DFT results

PET-MAD-S 1.6 (machine-learned potential) run on HfZrO4 in Pmmn, -3% biaxial strain in the (001) plane finished: average volume per atom = 10.7 A^3/atom
GFN1-xTB (tight binding) run on B4P2AsSb in #8 finished: bulk elastic modulus = 149 GPa
DFT (LDA) run on hexagonal GaP finished: arithmetic mean of the Voigt and Reuss shear moduli = 52.23 GPa, VRH-averaged elastic modulus E = 131.8 GPa, elastic stiffness c11 = 168.7 GPa, elastic stiffness c12 = 61.40 GPa, elastic stiffness c13 = 43.30 GPa [observed: GaP (F-43m): shear modulus 55.3 GPa (isotropic average of measured elastic constants); GaP (zincblende, F-43m): Young's modulus 142.9 GPa (isotropic polycrystal average)]
DFT-PBEsol run on ordered HgS0.5Se0.5 in #129 finished: average volume per atom = 21.7 A^3/atom
WC run on ZrSi5N8 in #82, -1.6% axial strain in the [100] direction finished: computed min. direct gap = 2.887 eV
DFT-r2SCAN run on Nb3RuCN2 in I4mm, at 2 GPa finished: DOS within ~0.2 eV of EF = 0.529 states/eV per atom
MS2 run on ordered AlAs0.75Sb0.25 in #8, ε_biax = +4.5% in the (010) plane finished: computed band gap = 0.96 eV
rigid-ion Morse (force field) run on ordered Sn0.5Si0.5O2 in #46 (remark: without LO-TO splitting) finished: highest-frequency Γ mode without LO–TO splitting = 999 cm⁻¹
DFT-PBEsol run on Ge4TeSe3 in R3m, +2.4% uniaxial strain along [0001] finished: ⟨ε⊥⟩ = -0.485 %
DFT-PBEsol run on YGaO3 in #155 (remark: doubtful) finished: directionally averaged hole effective mass (harmonic mean) = 1.984 m_0
DFT-r2SCAN run on MoAl2 in #139 (remark: without LO-TO splitting) finished: highest-frequency Γ mode without LO–TO splitting = 316 cm⁻¹
WC run on A15 V3Ga, spin-unpolarized finished: DOS within ~0.2 eV of EF = 1.901 states/eV per atom
DFT-PBE run on rock-salt SrTe, +2.4% axial strain in the [001] direction finished: total (electronic + ionic) dielectric constant = 12.5
DFT (LDA) run on Ge5C3 in P-43m, +2% uniaxial strain along [001] (remark: without LO-TO splitting) finished: highest-frequency Γ mode without LO–TO splitting = 620 cm⁻¹
PET-OMat-S (machine-learned potential) run on PdNiS2 in #25 finished: lowest optical-branch frequency at the BZ center (negative for an imaginary mode) = 51.74 cm⁻¹
CHGNet 0.3.0 (machine-learned potential) run on AlZr2NbO8 in #82, -2% axial strain in the [001] direction finished: average volume per atom = 11.0 A^3/atom
RPBE run on YLuAl2O6 in #164 finished: directionally averaged hole effective mass (harmonic mean) = 1.221 m_0
DFT-PBE run on ordered Zr0.5Ti0.5Pb in #51, uniaxial [100] strain of +3%, laterally clamped (remark: doubtful) finished: energy relative to the unstrained structure = 7.840 meV/atom, σ (uniaxial, tension positive) = 3.471 GPa
DFT-PBEsol run on SnHfS3 in #62, uniaxial [010] strain of -3%, laterally clamped finished: avg. NN distance rNN = 2.530 Å, shortest bond length from Hf to its first coordination sphere = 2.504 Å, longest Hf–neighbour distance in the first coordination sphere = 2.546 Å
LDA (VWN) run on TaW2Mo3C6 in #156 finished: DOS within ~0.4 eV of EF = 0.288 states/eV per atom
DFT-PBE run on MnCoTe2S2 in #6, ε_biax = +2.4% in the (001) plane (remark: doubtful) finished: DOS within ~0.2 eV of EF = 0.659 states/eV per atom, spin polarisation in the vicinity of the Fermi level = 17.55 %, largest single-site spin moment (m_max) = 2.625 μ_B, energy relative to the unstrained structure = 8.498 meV/atom, average in-plane stress (σxx + σyy)/2 (tensile > 0) = 2.943 GPa
DFT-PBE run on SrRuO3 in Imma finished: computed band gap = 0.00 eV [observed: SrRuO3 (Pnma): band gap 0 eV (a metal, no gap)]
DFT (LDA) run on CoNi3Si4 in #146, +2% axial strain in the [0001] direction finished: average volume per atom = 10.7 A^3/atom
MACE-MPA-0 (machine-learned potential) run on K4SnO4 in #2, ε_biax = -0.5% in the (001) plane finished: energy relative to the unstrained structure = 0.171 meV/atom, average in-plane stress (σxx + σyy)/2 (tensile > 0) = -0.259 GPa